First-principles data

At the HSE03 level, a zinc-on-cobalt substitution in CoPd3Ni4 in C2/m, no. 12 (on 1 of 4 sublattice sites) shows a largest local spin magnetic moment μ_spin of 2.357 μ_B.

At the r²SCAN+D3(BJ)-ATM level, a vanadium-on-magnesium substitution in pseudobrookite-type magnesium dititanate (on 1 of 6 sublattice sites) (remark: doubtful: differences from other cells or methods may come from unequal k-meshes, smearings or other settings) shows a largest local spin magnetic moment μ_spin of 1.575 μ_B.

According to rev-vdW-DF2+SOC, a 2D slab of Mn2CoO6 in P-31m, no. 162 (1L) has a largest local spin magnetic moment μ_spin of 2.642 μ_B and a magnitude of the largest atomic orbital magnetic moment of 0.019 μ_B.

According to DFT (r2SCAN), the (11-20) surface plane of RbMnVCl6 in P312, no. 149 (film 12.6 angstroms in thickness) has a largest local spin magnetic moment μ_spin of 4.551 μ_B.

According to r²SCANh, neutral titanium on the zirconium site in Zr2TiVS8 in P-3m1, no. 164 (calculated in a cell of 36 atoms) (remark: doubtful: the cells may differ in a second way, such as a distortion that only some of them made, so their differences needn't come from the stated change) has a largest local spin magnetic moment μ_spin of 1.436 μ_B.

According to HSE06+D3(BJ), a selenium-on-iodine substitution (site 1 of 2) in S4O15I2 in P1, no. 1 (dopant: Se, 16.7%) (remark: doubtful: differences from other cells or methods may come from unequal k-meshes, smearings or other settings) has a largest local spin magnetic moment μ_spin of 0.273 μ_B.

According to hybrid DFT (HSE06), NaVF4 in P21/c, no. 14 has a largest local spin magnetic moment μ_spin of 1.622 μ_B.

At the r²SCAN+rVV10 level, the (11-20) surface of La2CoCuO6 in R-3 (10.9 Å film) (remark: doubtful) shows a largest local spin magnetic moment μ_spin of 2.188 μ_B.

According to HSE12s, NpOS in P4/nmm, no. 129 has a largest local spin magnetic moment μ_spin of 2.731 μ_B.

According to DFT (r2SCAN), Sr3SmRhO6 in R-3c, no. 167 (remark: doubtful: the cell isn't fully relaxed) has a largest local spin magnetic moment μ_spin of 4.952 μ_B.

At the TASK level, Mn3PtS8 in R-3m, no. 166 shows a largest local spin magnetic moment μ_spin of 3.574 μ_B.

According to r²SCAN+rVV10, CuInCr4S8 in F-43m has a largest local spin magnetic moment μ_spin of 2.909 μ_B. Experiment gives it an ordered moment of 2.54 μB (A-site ordered spinel (breathing pyrochlore), for Cr, 2 K, powder neutron diffraction).